Task: estimate the PBE result for Si4C3Ge (space group Cm).
Answer: a-axis length 12.38 Å, lattice parameter b 3.222 Å, c 5.800 Å, ρ 3.575 g cm⁻³, mean NN distance 1.969 Å and conventional unit cell angle β 117.5 °

Q: What does PBE give for ordered W0.75Mo0.25O3 (space group Amm2)?
A: The a-axis length is 5.329 Å, the lattice parameter b is 10.66 Å and the c is 8.101 Å.

Task: estimate the PET-MAD-S 1.6 (machine-learned potential) result for ZrNbB4 (space group Pmmm).
Answer: highest Γ-point phonon frequency of the simulation cell 749.4 cm⁻¹ and mixing enthalpy with respect to P6/mmm ZrB2 and P6/mmm NbB2 -10.69 meV per atom

Q: What does PBE+D3(BJ) give for a substitutional germanium impurity at the arsenic site (site 2 of 2) in ordered AlP0.5As0.5 (space group Cm) (substitution level 1/12) (remark: doubtful: it includes the strain energy of another functional's geometry)?
A: The substitution energy E_sub is 2.00 eV.

Task: estimate the LDA result for the (100) surface of beta-nickel diarsenide (film thickness 7.0 Å) (remark: doubtful).
Answer: density of states within about 0.2 eV of the Fermi energy 0.520 states/eV per atom

Task: estimate the LDA result for the (110) surface of Nb2Cr2CN (space group P4mm) (film thickness 8.6 Å) (remark: doubtful: it includes the strain energy of another functional's geometry).
Answer: surface energy per unit area 2.32 J m⁻²

Q: What does r2SCAN give for a neutral antimony vacancy (site 1 of 4) in a sheet of Bi2Sb4Te9 (supercell of 30 atoms) (remark: doubtful)?
A: The total spin moment m_s of the cell is 0.001 Bohr magnetons and the maximum atom-resolved spin moment is 0.000 Bohr magnetons.

Q: What does r²SCAN+rVV10 give for a neutral sulfur vacancy (site 1 of 3) in ordered MoS1.5Se0.5 (space group Pmn21) (24-atom supercell, elemental reference states) (remark: doubtful: it includes the strain energy of another functional's geometry)?
A: The E_f is 3.32 eV.

In experiments on Mg3P2 (Ia-3), the formation enthalpy is -464.6 kJ/mol, or -0.9631 eV/atom (298 K, relative to white phosphorus).
Task: estimate the LAK result for magnesium phosphide (Mg3P2) (space group P-3m1) (remark: doubtful: it includes the strain energy of another functional's geometry).
Answer: formation energy per atom -0.72 eV per atom

Task: estimate the PBE result for TiVO4 (space group I-4m2).
Answer: net magnetic moment μ 0.17 μB per atom

Q: What does r2SCAN give for Ca6Cu3Al20Sn (space group Cmm2)?
A: The density of states within about 0.4 eV of the Fermi energy is 0.242 states/eV per atom.

Task: estimate the PBEsol result for In4NAs2Sb (space group Pmm2).
Answer: density of states within about 0.4 eV of the Fermi energy 0.179 states/eV per atom

As measured, BN (P-6m2) has an optical gap of 5.83 eV (film, 1 layer, UV-vis absorption).
Q: What does HSE06 give for an ultrathin sheet of boron nitride (BN) (space group P-6m2) (4L)?
A: The calculated band gap is 5.70 eV.

Task: estimate the HSE06@PBE result for the (110) surface of ordered Cd0.5Zn0.5Te (space group I-42d) (film thickness 4.5 Å).
Answer: calculated band gap 2.91 eV

Task: estimate the PET-MAD-S 1.6 (machine-learned potential) result for the (11-20) surface of In3AlP4 (space group P3m1) (8.1 Å film).
Answer: surface energy per unit area 0.66 J m⁻²

Q: What does PBE give for a neutral O vacancy (site 4 of 4) in Re2MoO9 (space group Cmmm) (24-atom cell) (remark: doubtful)?
A: The density of states within about 0.4 eV of the Fermi energy is 0.381 states/eV per atom.

Q: What does optB88-vdW give for T′-lanthanum cuprate (space group I4/mmm) (remark: doubtful)?
A: The density of states within about 0.2 eV of the Fermi energy is 0.113 states/eV per atom.

Q: What does PBE give for the (100) surface of ferrous chloride (FeCl2) (space group P42/mnm) (film thickness 14.9 Å) (remark: not the ground state; doubtful)?
A: The density of states within about 0.2 eV of the Fermi energy is 1.025 states/eV per atom.

Q: What does PBEsol give for a substitutional aluminum impurity at the zinc site in cubic perovskite rubidium zinc fluoride (substitution level 1/8)?
A: The a-axis length is 4.129 Å, the mean dopant–neighbour distance over the 6 closest atoms is 1.841 Å and the lattice volume change on a per-atom basis is 1.357 %.

Q: What does HSEsol give for AlB2P3 (space group P3m1)?
A: The calculated band gap is 0.85 eV.

Task: estimate the PBEsol result for a (110) thin film of NaBi (approximately 12 Å thick, {100} in cubic notation, with silver replacing the outermost sodium).
Answer: mean NN distance 3.117 Å, thickness excluding van der Waals radii 9.748 Å and first-neighbor distance from a substitutional site to the film's host atoms 2.929 Å

Q: What does PBEsol give for the (100) surface of BaZnOS (space group Cmcm) (3.9 Å film)?
A: The mean NN distance is 2.145 Å, the geometric slab thickness excluding atomic radii is 3.126 Å and the shortest interatomic distance is 1.869 Å.

Task: estimate the PBEsol result for a (0001) thin film of ScCd3 (approximately 7 Å thick) (remark: doubtful).
Answer: density of states within about 0.2 eV of the Fermi energy 0.564 states/eV per atom

Task: estimate the PBE result for lanthanum arsenate (LaAsO4) (space group I41/amd).
Answer: isotropic shear modulus μ (Hill approximation) 35.47 GPa, Hill-averaged Young's modulus 95.57 GPa, elastic constant C11 174.3 GPa, elastic constant C12 32.46 GPa, elastic constant C13 78.42 GPa and elastic constant C33 248.9 GPa